compound; space group; system; theory; calculated energy band gap [eV]; measured
Zn2HfGeO6; R3; on the lattice of Zn2HfSnO6; HSE06@PBE; 4.45; -
stishovite (SiO2); P42/mnm; -; HSE06@PBE; 7.52; optical gap = 8.75 eV (single crystal, 290 K, optical absorption threshold)